orthorhombic silicon diselenide [Ibam] | BEEF-vdW | V/N 33 Å³/atom; vs experiment: volume = 28.25 Å³/atom (diffraction)
hcp hafnium | HSEsol | V/N 22 Å³/atom; vs experiment: volume = 22.38 Å³/atom (diffraction)
Ba2HgS5 [Pnma] | optB86b-vdW | V/N 27 Å³/atom; vs experiment: volume = 27.67 Å³/atom (293 K, diffraction)
chalcopyrite cadmium silicon phosphide | OFR2 | V/N 21 Å³/atom
BaV2O5(SeO3) [Pnma] | rVV10 | V/N 14 Å³/atom; vs experiment: volume = 14.02 Å³/atom (296 K, diffraction)
Co₂Na₇O₆ [C2/c] | PBE+D3 | V/N 14 Å³/atom; vs experiment: volume = 14.47 Å³/atom (diffraction)
YbAl2 [Fd-3m] | DFT-PBEsol | V/N 20 Å³/atom
KV₂O₁₃I₃ [Ima2] | r²SCAN0 | V/N 15 Å³/atom; vs experiment: volume = 15.30 Å³/atom (293 K, diffraction)
Ga₂Ru [Fddd] | DFT (r2SCAN) | V/N 14 Å³/atom
Dy₂Ba₃P₄S₁₆ [Pbcn] | hybrid DFT (HSE06) | V/N 26 Å³/atom; vs experiment: volume = 24.72 Å³/atom (293 K, diffraction)
tellurium tetrachloride [C2/c] | DFT-PBE (remark: it relaxed far from the starting structure) | V/N 40 Å³/atom; vs experiment: volume = 30.23 Å³/atom (diffraction)
AlV4S8 [F-43m] | DFT-PBE | V/N 17 Å³/atom
Ta₂K₃AsS₁₁ [Cc] | revTPSS | V/N 26 Å³/atom; vs experiment: volume = 24.22 Å³/atom (100 K, diffraction)
pyrite-type manganese ditelluride | PET-OMat (a learned potential that was trained on PBE), at its own relaxed structure and not DFT's | V/N 21 Å³/atom; vs experiment: volume = 27.89 Å³/atom (diffraction)
half-Heusler titanium cobalt antimonide | rVV10 | V/N 17 Å³/atom
aluminum iodide [P2₁/c] | vdW-DF3-opt2 | V/N 40 Å³/atom; vs experiment: volume = 41.17 Å³/atom (diffraction)
AgTaO3 [R3c] | HSE06+D3 | V/N 12 Å³/atom; vs experiment: volume = 12.10 Å³/atom (diffraction)
CuHgSe₂O₆ [P2₁/c] | vdW-DF3-opt2 | V/N 15 Å³/atom; vs experiment: volume = 14.51 Å³/atom (293 K, diffraction)
β-potassium borohydride | revPBE+D3 | V/N 12 Å³/atom; vs experiment: volume = 12.01 Å³/atom (diffraction)
Ti₅Sr₂Ba₃O₁₅ [C2/m] | LAK | V/N 13 Å³/atom
TiCo₂Si [Fm3̄m] | hybrid DFT (HSE06) | V/N 12 Å³/atom
iron(II) bromide [P3̄m1] | HSEsol | V/N 26 Å³/atom; vs experiment: volume = 25.63 Å³/atom (293 K, diffraction)
orthorhombic zinc silicon nitride | BEEF-vdW | V/N 11 Å³/atom
InCsCl₃ [I4/m] | optB88-vdW | V/N 32 Å³/atom